We ran PBEsol on caesium hexafluoroosmate(V) (CsOsF6) (space group R-3m, rhombohedral) and found that its atomic volume is 19 Å³/atom.
When a neutral Ir interstitial (Ir_i) in Sc6IrO12 (space group R-3, rhombohedral) (38-atom cell) is calculated with PBEsol, the total magnetic moment per cell is 1 Bohr magnetons and the highest spin magnetic moment among all atomic sites is 0.506 Bohr magnetons.
We ran HSE06 on the (100) surface of BaVNiAs2 (space group I-4m2) (7.9 Å film) (remark: doubtful) and found that its calculated band gap is 0.3 eV.
When Ge substituting for Co (Ge_Co) in a sheet of CoAlCl6 (1 in 4) is calculated with HSE06 (remark: doubtful: it includes the strain energy of another functional's geometry), the ΔE_sub is -0.1 eV.
We ran r2SCAN+SOC on a 2D slab of In2S2Se and found that its VBM depth below vacuum is 6.8 eV.
When a TiNb7(100) slab (space group I4/mmm, tetragonal) (6.9 Å film) is calculated with r2SCAN, the electronic DOS in a window of about ±0.2 eV centered on the Fermi energy is 1.349 states/eV per atom.
We ran r2SCAN on an In2Ga3AsSb4(100) slab (space group Imm2, orthorhombic) (6.6 Å film) and found that its mean NN distance is 2.642 Å, its film thickness t from the outermost nuclear positions is 5.082 Å and its shortest interatomic distance is 2.449 Å.
We ran HSE12 on Cs2KI3 (space group P-3m1, trigonal) and found that its calculated direct band gap is 5.118 eV.
We ran PBEsol on a slab cut parallel to the (110) plane of Ce4N2Se3 (about 8 Å thick) and found that its net magnetic moment μ is 0.4 μB per atom.
We ran PBEsol+D3 on a Hg3SeTe2(100) slab (space group I-4m2, tetragonal) (9.1 Å film) (remark: doubtful: it includes the strain energy of another functional's geometry) and found that its surface energy is 0.3 J/m2.
We ran PBEsol on neutral antisite Li on the Ta sublattice (Li_Ta) in LiBa4Ta3O12 (space group Im-3m, cubic) (40-atom cell) and found that its calculated energy gap between occupied and unoccupied states is 0.000 eV.
We ran r2SCAN+D3(BJ)-ATM on Se substituting for Mg (Se_Mg) in MgVO3 (space group Cmcm, orthorhombic) (1 in 8) (remark: doubtful: it includes the strain energy of another functional's geometry) and found that its ΔE_sub is 6.5 eV.
When Ga substituting for Zn in Nb6WZn (space group I4/mmm) (1 in 4) is calculated with r2SCAN, the electronic DOS in a window of about ±0.4 eV centered on the Fermi energy is 0.949 states/eV per atom.
We ran r2SCAN on Ti6W3CoNi2 (space group Cmmm, orthorhombic) (remark: doubtful: the cells may be in different spin or electronic states, so their differences needn't come from the stated change) and found that its electronic DOS in a window of about ±0.4 eV centered on the Fermi energy is 0.856 states/eV per atom, its isotropic shear modulus μ (Hill approximation) is 60.45 GPa and its Hill-averaged Young's modulus is 163.5 GPa.
When Pd4Se2Te3S3 (space group P1) is calculated with LDA, the electronic DOS in a window of about ±0.4 eV centered on the Fermi energy is 0.566 states/eV per atom.
Experiment gives SrNiO3 (P63/mmc) a = 5.354, c = 4.856 Å (powder X-ray diffraction). When hexagonal SrNiO3 (space group P63/mmc) is calculated with r2SCAN, the lattice parameter along the a axis is 5.378 Å, the lattice parameter c is 4.735 Å, the mass per unit volume is 5.441 g cm⁻³, the mean NN distance is 2.026 Å and the average distance from O to its 2 nearest neighbors is 1.859 Å.
We ran HSE06 on Zr substituting for Nb (Zr_Nb) (3-fold site) in Nb3GaC2 (space group P63/mmc, hexagonal) (1 in 24) and found that its ΔE_sub is -0.3 eV.
We ran r2SCAN on CaCoF5 (space group C2/c, monoclinic) (remark: not the ground state) and found that its lattice parameter along the a axis is 8.965 Å, its unit-cell edge length b is 6.479 Å and its lattice parameter c is 7.567 Å.
We ran r2SCAN on neutral O in an interstitial position (O_i) in RbFeGaF6 (space group P312, trigonal) (27-atom cell) and found that its calculated energy gap between occupied and unoccupied states is 0.000 eV.
We ran MN12-SX on As5Te7I (space group P1, triclinic) and found that its calculated largest eigenvalue gap in the neighborhood of the Fermi level is 0.808 eV and its calculated energy gap between occupied and unoccupied states is 0.808 eV.
When the (100) surface of Pr2NBi (space group P4/nmm) (4.6 Å film) is calculated with r2SCAN, the electron affinity is 2.7 eV.
When a neutral vacant Rb site (Va_Rb) in rubidium tetracyanoborate (RbBC4N4) (space group I41/a, tetragonal) (40-atom cell, from the pure elements) is calculated with PBEsol, the ΔEf is 7.1 eV.
We ran HSE06 on a Sc5AlN6(010) slab (space group Cmmm, orthorhombic) (6.6 Å film) and found that its surface energy is 1.1 J/m2.
We ran r2SCAN+D3(BJ) on In6TeS2Se3 (space group Cm, monoclinic) and found that its atomic volume is 30 Å³/atom.